Zn₄SSe₃ (space group No. 156), under an applied pressure of 6 GPa by DFT (PBEsol) (remark: without LO-TO splitting) -> maximum zone-center phonon frequency (no LO-TO splitting) 346 cm^-1
vacancy-ordered double perovskite cesium zirconium iodide by DFT (PBEsol) (remark: without LO-TO splitting) -> maximum zone-center phonon frequency (no LO-TO splitting) 180 cm^-1
Al2O3 (space group R3m), -1.5% biaxial strain in the (0001) plane by DFT (PBEsol) (remark: without LO-TO splitting) -> maximum zone-center phonon frequency (no LO-TO splitting) 912 cm^-1; vs experiment: unstrained Al2O3 (corundum, R-3c): highest zone-centre phonon 751 cm⁻¹ (ceramic, Raman backscattering)
NaLa₂RbTe₄ (space group No. 10) by r2SCAN meta-GGA (remark: without LO-TO splitting) -> maximum zone-center phonon frequency (no LO-TO splitting) 151 cm^-1
GeSb₂Se₄ (space group No. 166), under an applied pressure of 0.5 GPa by DFT-LDA (remark: without LO-TO splitting) -> maximum zone-center phonon frequency (no LO-TO splitting) 212 cm^-1
CuZnAs (space group No. 186), (11-20) biaxial strain, ε∥ = +2.4%, ε⊥ = 0 by HSE06 hybrid DFT (remark: without LO-TO splitting) -> maximum zone-center phonon frequency (no LO-TO splitting) 215 cm^-1
Hg₂Zn₄S₅Se (space group No. 160), +1% biaxial strain parallel to (0001) by r2SCAN meta-GGA (remark: without LO-TO splitting) -> maximum zone-center phonon frequency (no LO-TO splitting) 332 cm^-1
MgScGe₂ (space group No. 123) by r2SCAN meta-GGA (remark: without LO-TO splitting) -> maximum zone-center phonon frequency (no LO-TO splitting) 275 cm^-1
In₂Ga₄As₃Sb₃ (space group No. 156) by PET-OMat-S (machine-learned potential) (remark: without LO-TO splitting) -> maximum zone-center phonon frequency (no LO-TO splitting) 241 cm^-1
BaZrN₂ (space group No. 122) by PET-OMat-S (machine-learned potential) (remark: without LO-TO splitting) -> maximum zone-center phonon frequency (no LO-TO splitting) 762 cm^-1
HgCd3S2Te2 (space group P3m1) by Stillinger-Weber (force field) (remark: without LO-TO splitting) -> maximum zone-center phonon frequency (no LO-TO splitting) 349 cm^-1
Li₂Na₂HfTe₄ (space group No. 21) by HISS (remark: without LO-TO splitting) -> maximum zone-center phonon frequency (no LO-TO splitting) 470 cm^-1
Cs₂AuCdI (space group No. 129), under an applied pressure of 2 GPa by r2SCAN meta-GGA (remark: without LO-TO splitting) -> maximum zone-center phonon frequency (no LO-TO splitting) 120 cm^-1
V₃CuN (space group No. 221) by optB86b-vdW (remark: without LO-TO splitting) -> maximum zone-center phonon frequency (no LO-TO splitting) 770 cm^-1
ε-Ag₃Sn by HSE06 hybrid DFT (remark: without LO-TO splitting) -> maximum zone-center phonon frequency (no LO-TO splitting) 155 cm^-1
MgZnCd2Te4 (space group Cm) by DFT (PBEsol) (remark: without LO-TO splitting) -> maximum zone-center phonon frequency (no LO-TO splitting) 258 cm^-1